Calculated properties

Calculations on orthorhombic ZrIrGa$_{2}$ (Cmcm) with r2SCAN yield a unit-cell edge length a of 4.232 Å, a lattice parameter b of 9.736 Å and a c of 6.450 Å.
With HSE06+D3, we obtain for orthorhombic CuSiO$_{3}$ (Pmma) (remark: not the ground state) a unit-cell edge length a of 8.861 Å, a lattice parameter b of 2.831 Å and a c of 4.668 Å. Experimentally, CuSiO3 (Pmma) has a = 8.774, b = 2.833, c = 4.636 Å (orthorhombic, CuGeO3 type, powder, standard setting, X-ray diffraction, on the paper's own axes).
Calculations on Co incorporated on the Mg sublattice (6-fold site) in orthorhombic Mg$_{2}$SiO$_{4}$ (Cmc2$_{1}$) (8.33% Co doping) with HSE06 yield a unit-cell edge length a of 2.758 Å, a lattice parameter b of 9.396 Å, a c of 9.361 Å, an average distance from the impurity site to the 6 nearest atoms of 2.078 Å and a volumetric strain based on volume per atom of 0.248 %.
Calculations on Ca incorporated on the K sublattice in rhombohedral KIO$_{3}$ (R3c) (1 out of 8) with PBEsol yield a unit-cell edge length a of 6.106 Å, a c of 15.65 Å, an average distance from the impurity site to the 6 nearest atoms of 2.427 Å and a volumetric strain based on volume per atom of -1.885 %.
Calculations on Ni incorporated on the Ag sublattice in monoclinic Sr$_{3}$Pd$_{7}$Ag$_{2}$ (C2/m) (1 out of 6) with r2SCAN yield a unit-cell edge length a of 9.591 Å, a lattice parameter b of 5.529 Å, a c of 9.474 Å, an average distance from the impurity site to the 6 nearest atoms of 2.647 Å and a volumetric strain based on volume per atom of -0.914 %.
With r²SCAN+D3(BJ), we obtain for trigonal ordered Ga$_{0.875}$Al$_{0.125}$Se (P3m1) a unit-cell edge length a of 3.752 Å and a c of 32.26 Å.
With r2SCAN, we obtain for triclinic MgPb$_{3}$Sn$_{2}$Te$_{6}$ (P-1) a unit-cell edge length a of 4.515 Å, a lattice parameter b of 9.063 Å and a c of 10.11 Å.
With HSE06, we obtain for tetragonal CuAlCl$_{4}$ (I-4) a unit-cell edge length a of 5.788 Å and a c of 9.981 Å.
With HSE06, we obtain for orthorhombic MgScTaO$_{5}$ (Amm2) a unit-cell edge length a of 10.24 Å, a lattice parameter b of 3.871 Å and a c of 10.16 Å.
With r2SCAN, we obtain for Pd substituting for Pt (site 2 of 3) in Pt5Cu3 (R-3m) (20% Pd) a unit-cell edge length a of 5.439 Å, a c of 13.12 Å, an average distance from the impurity site to the 12 nearest atoms of 2.706 Å and a volumetric strain based on volume per atom of -0.434 %.
Calculations on Ge incorporated on the Al sublattice (site 4 of 6) in triclinic Al$_{3}$As$_{2}$Sb (P1) (1 out of 12) with r2SCAN yield a unit-cell edge length a of 4.170 Å, a lattice parameter b of 7.146 Å, a c of 10.91 Å, an average distance from the impurity site to the 4 nearest atoms of 2.619 Å and a volumetric strain based on volume per atom of 0.590 %.
With HSE06+D3, we obtain for Cl substituting for S (site 3 of 7) in P2S7 (P-1) (1 in 28) a unit-cell edge length a of 6.329 Å, a lattice parameter b of 6.517 Å, a c of 11.57 Å, an average distance from the impurity site to the 2 nearest atoms of 2.624 Å and a volumetric strain based on volume per atom of 3.206 %.
With HSE06, we obtain for Bi substituting for P in zinc-blende GaP (F-43m) (6.25% Bi) a unit-cell edge length a of 5.515 Å, an average distance from the impurity site to the 4 nearest atoms of 2.620 Å and a volumetric strain based on volume per atom of 2.799 %.
With r2SCAN, we obtain for Pb substituting for Al (site 2 of 6) in AgCu3Al6 (P3m1) (1 in 18) a unit-cell edge length a of 4.179 Å, a c of 10.47 Å, an average distance from the impurity site to the 8 nearest atoms of 2.917 Å and a volumetric strain based on volume per atom of 3.458 %.
With r2SCAN, we obtain for Cd incorporated on the Si sublattice in A15 Mo$_{3}$Si (25% Cd doping) a unit-cell edge length a of 4.930 Å, an average distance from the impurity site to the 12 nearest atoms of 2.808 Å and a volumetric strain based on volume per atom of 2.806 %.
Calculations on triclinic ordered PtS$_{0.25}$Se$_{1.25}$Te$_{0.5}$ (P1) with r²SCAN+rVV10 yield a unit-cell edge length a of 3.796 Å, a lattice parameter b of 6.563 Å and a c of 11.04 Å.
With r2SCAN, we obtain for P incorporated on the C sublattice in cubic Mn$_{3}$SnC (Pm-3m) (1 out of 8) a unit-cell edge length a of 4.202 Å, an average distance from the impurity site to the 6 nearest atoms of 2.262 Å and a volumetric strain based on volume per atom of 4.121 %.
Calculations on CaRuIrSi2 (I-4m2) with r2SCAN yield a unit-cell edge length a of 4.143 Å, a c of 9.777 Å, a crystal density of 7.710 g cm⁻³, an avg. NN distance r$_{NN}$ of 2.538 Å and a minimum interatomic distance of 2.372 Å.
Calculations on tetragonal Zn$_{3}$GeSb$_{4}$ (I-42m) with r2SCAN yield a unit-cell edge length a of 5.954 Å and a c of 12.61 Å.
With r2SCAN, we obtain for triclinic Ga$_{6}$AlSb$_{7}$ (P1) a unit-cell edge length a of 4.346 Å, a lattice parameter b of 9.697 Å and a c of 10.63 Å.
Calculations on Si substituting for B in In2BNP2 (P3m1) (1 in 4) with PBEsol yield a unit-cell edge length a of 3.668 Å, a c of 9.187 Å, a mean distance between the dopant and the closest atom of 1.759 Å and a volumetric strain based on volume per atom of 3.778 %.
With r2SCAN, we obtain for Ta substituting for Hf in HfZrN2 (P-6m2) (25% Ta) a unit-cell edge length a of 3.143 Å, a c of 5.461 Å, an average distance from the impurity site to the 6 nearest atoms of 2.227 Å and a volumetric strain based on volume per atom of -1.346 %.
Calculations on Sn incorporated on the Ga sublattice (14-fold site) in cubic ScRuGa$_{3}$ (Pm-3m) (1 out of 18) with r2SCAN yield a unit-cell edge length a of 6.238 Å, an average distance from the impurity site to the 14 nearest atoms of 3.111 Å and a volumetric strain based on volume per atom of 1.053 %.
Calculations on Ag incorporated on the Au sublattice (5-fold site) in orthorhombic Sr$_{2}$Au$_{3}$Sn$_{4}$Ge (C222) (1 out of 9) with r2SCAN yield a unit-cell edge length a of 6.696 Å, a lattice parameter b of 6.709 Å, a c of 11.35 Å, an average distance from the impurity site to the 5 nearest atoms of 2.805 Å and a volumetric strain based on volume per atom of 0.181 %.
Calculations on tetragonal ordered W$_{1.5}$Mo$_{1.5}$Pt (P4mm) with r2SCAN yield a unit-cell edge length a of 3.954 Å and a c of 7.927 Å.
Calculations on Cd incorporated on the Li sublattice in cubic Li$_{2}$CaGe (Fm-3m) (1 out of 32) with r2SCAN yield a unit-cell edge length a of 6.609 Å, an average distance from the impurity site to the 8 nearest atoms of 2.950 Å and a volumetric strain based on volume per atom of 0.868 %.
Calculations on tetragonal Rh$_{5}$GaS$_{8}$ (I-4m2) with r2SCAN yield a unit-cell edge length a of 6.990 Å and a c of 9.885 Å.
With PBEsol, we obtain for hexagonal Co$_{3}$Ni (P-6m2) a unit-cell edge length a of 2.454 Å and a c of 7.939 Å.
With PBEsol, we obtain for tetragonal Fe$_{5}$Co (P4/mmm) a unit-cell edge length a of 2.796 Å and a c of 8.440 Å.
Calculations on Zn incorporated on the Ga sublattice in trigonal ordered Ga$_{0.5}$Al$_{1.5}$NP (P3m1) (1 out of 4) with r2SCAN yield a unit-cell edge length a of 3.471 Å, a c of 11.67 Å, an average distance from the impurity site to the 4 nearest atoms of 2.124 Å and a volumetric strain based on volume per atom of -0.755 %.
With r2SCAN, we obtain for P incorporated on the S sublattice (next to 1 Mo and 2 Nb) in a sheet of NbMoS$_{2}$Se$_{2}$ (1 out of 12) a unit-cell edge length a of 3.354 Å, a lattice parameter b of 5.810 Å, a thickness excluding van der Waals radii of 3.286 Å, an average distance from the impurity site to the 3 nearest atoms of 2.404 Å and a per-atom area change ΔA/A$_{0}$ of 0.260 %.
Calculations on tetragonal YZr$_{2}$Zn (P4mm) with r2SCAN yield a unit-cell edge length a of 3.332 Å, a c of 8.322 Å, a crystal density of 6.053 g cm⁻³, an avg. NN distance r$_{NN}$ of 3.003 Å and a minimum interatomic distance of 2.888 Å.